Al3RhCo2 [Cmmm]; HSE06 (remark: without LO-TO splitting); ω_max(Γ): 399 1/cm
zirconium diphosphide [P6/mmm], on the lattice of ZrGa2; CHGNet 0.3.0 (machine-learned potential) (remark: doubtful: it relaxed to a cell whose proportions differ from the given one's by over 8%; without LO-TO splitting); ω_max(Γ): 163 1/cm
CdO [I4/m], +1.2% uniaxial strain along [100]; r2SCAN (remark: without LO-TO splitting); ω_max(Γ): 554 1/cm [observed: unstrained CdO (rocksalt, Fm-3m): highest zone-centre phonon 262 cm⁻¹ (infrared measurements)]
Ta3NaRb2O9 [P-3m1]; PBEsol (remark: without LO-TO splitting); ω_max(Γ): 884 1/cm